| compound | space group | case | measured | method | atomic volume [Å^3/atom] |
|---|---|---|---|---|---|
| SnPtS4 (tin platinum sulfide) | No. 10 | (100)-plane biaxial strain: +0.5% | - | PET-OMat-S+D3(BJ) (machine-learned potential) | 19.9 |
| HfSiO4 | I41md | at 15 GPa | HfSiO4 (I41/amd) at ambient pressure: volume = 10.73 Å³/atom (diffraction) | MACE-MPA-0 (machine-learned potential) | 9.7 |